First-principles data

Q: What does HSE06@PBE give for Li16Sb2N8O [R-3, no. 148]?
A: The calculated band gap Eg is 3.59 eV.

Q: What does GGA-PBE give for an isolated sheet of hafnium disulfide?
A: The calculated band gap Eg is 1.34 eV.

Task: estimate the vdW-DF-cx result for the yttrium magnesium germanide YMgGe [Cmcm, no. 63].
Answer: calculated band gap Eg 0.00 eV

Q: What does PBE0@PBE give for theta-aluminum oxide [C2/m, no. 12] (+1.5% strain applied along the [010] axis)?
A: The calculated band gap Eg is 6.92 eV.
As measured, unstrained Al2O3 (θ, C2/m) has a band gap of 7.4 eV.

Q: What does r²SCAN give for ZnAl6SiN8 [Pm, no. 6] (+1.5% (010) biaxial strain)?
A: The calculated band gap Eg is 3.80 eV.

Task: estimate the GW (G₀W₀@PBE) result for Al2PAs [P3m1, no. 156] (+1.5% (0001) biaxial strain).
Answer: calculated band gap Eg 2.07 eV

Q: What does LDA give for GaAlN2 [P4/mmm]?
A: The calculated band gap Eg is 1.15 eV.

Task: estimate the PBEsol+D3 result for Cs2Pb2Cl3Br3 [Pmmm].
Answer: calculated band gap Eg 1.44 eV
Experiment gives CsPbBr1.5Cl1.5 (alloy, Pnma) a band gap of 2.72 eV.

Task: estimate the PBE0 result for ScInAl2Se6 [R3].
Answer: calculated band gap Eg 2.81 eV

Q: What does PW91 give for 1T-ferrous chloride [P-3m1, no. 164]?
A: The calculated band gap Eg is 0.00 eV.

Task: estimate the LDA result for wurtzite gallium arsenide [P63mc, no. 186] (-3% (0001) biaxial strain) (remark: doubtful: the gap is so narrow that the bands may be crossed or inverted).
Answer: calculated band gap Eg 0.08 eV
In the lab, unstrained GaAs (sphalerite, F-43m) shows a band gap of 1.42 eV (298 K).

Task: estimate the PBE+D2 result for molybdenum mononitride [P63/mmc, no. 194].
Answer: calculated band gap Eg 0.00 eV
When MoN (P63mc) is measured, the band gap is 0 eV (a metal, no gap).

Q: What does HSE06@PBE give for B20 ruthenium monosilicide (remark: doubtful: the step to a band edge, which was taken from another method's bands, may not hold here)?
A: The calculated band gap Eg is 0.42 eV.
When RuSi (P213) is measured, the band gap is 0.31 eV (activated resistivity).

Q: What does GGA-PBEsol give for Al3P2As [P3m1, no. 156] (uniaxial strain ∥ [0001]: +1.5%, transverse dimensions constant)?
A: The calculated band gap Eg is 1.19 eV.

Q: What does PBE0@PBE give for alpha-cesium antimony chloride [P321, no. 150]?
A: The calculated band gap Eg is 3.53 eV.
As measured, it has an optical gap of 2.86 eV (single crystal, 295 K, UV-vis absorption edge).

Q: What does PBE0 give for Ga4SbAs3 [P3m1, no. 156]?
A: The calculated band gap Eg is 0.97 eV.
In experiments on GaAs0.75Sb0.25 (alloy, F-43m), the band gap is 1.08 eV (film, 300 K, photoemission).

Q: What does GW (G₀W₀@PBE) give for SnGe3SSe3 [Pm, no. 6] (1 GPa)?
A: The calculated band gap Eg is 0.79 eV.

Q: What does GGA-PBE give for the cobalt nickel boride CoNi2B3 [Amm2, no. 38] (+2% (001) biaxial strain)?
A: The calculated band gap Eg is 0.00 eV.

Task: estimate the PBE0 result for CaCd2As2 [P-3m1] (-1.5% biaxial strain in the (0001) plane).
Answer: calculated band gap Eg 1.50 eV

Q: What does GGA-PBE give for LaTaO2Se2 [R-3m, no. 166]?
A: The calculated band gap Eg is 0.00 eV.

Q: What does GGA-PBE give for the Co-Ni-Ag compound Co2NiAg [R3m, no. 160]?
A: The calculated band gap Eg is 0.00 eV.

Task: estimate the r²SCAN result for CeNi5 [P6/mmm] (at 12 GPa, started as Imm2).
Answer: calculated band gap Eg 0.00 eV
In the lab, CeNi5 (P6/mmm) at ambient pressure shows a band gap of 0 eV (a metal, no gap).

Q: What does HSE06@PBE give for the aluminum gallium phosphide Al3GaP4 [Cm, no. 8] (+1.2% strain applied along the [010] axis)?
A: The calculated band gap Eg is 2.32 eV.

Q: What does HSE give for BaTiSe2H2 [Pmm2, no. 25]?
A: The calculated band gap Eg is 1.19 eV.

Task: estimate the r2SCAN+D4 result for CaCl2-type calcium bromide.
Answer: calculated band gap Eg 5.15 eV

Task: estimate the r²SCAN result for the Na-Li-Pd compound NaLiPd6 [C2/m, no. 12] (-2% (001) biaxial strain).
Answer: calculated band gap Eg 0.00 eV

Q: What does GGA-PBEsol give for AgNi [P4/mmm]?
A: The calculated band gap Eg is 0.00 eV.

Q: What does HSE give for WCrS2Se2 [P3m1, no. 156] (biaxially strained by -3% in the (0001) plane, cell otherwise fixed)?
A: The calculated band gap Eg is 0.96 eV.

Q: What does HSE06@PBE give for trigonal GST-147 (-1% (0001) biaxial strain) (remark: doubtful: the step to a band edge, which was taken from another method's bands, may not hold here)?
A: The calculated band gap Eg is 0.36 eV.
Measurements on GeSb4Te7 (amorphous) find an optical gap of 0.5 eV (film, optical transmission).

Task: estimate the PBE0@PBE result for an isolated sheet of WSSe (-1.5% equibiaxial in-plane strain).
Answer: calculated band gap Eg 2.92 eV

Q: What does HSE06@PBE give for GeSiO4 [P2, no. 3]?
A: The calculated band gap Eg is 6.22 eV.

Task: estimate the r2SCAN+D3(BJ) result for mercurous fluoride [I4/mmm, no. 139] (remark: doubtful).
Answer: calculated band gap Eg 1.49 eV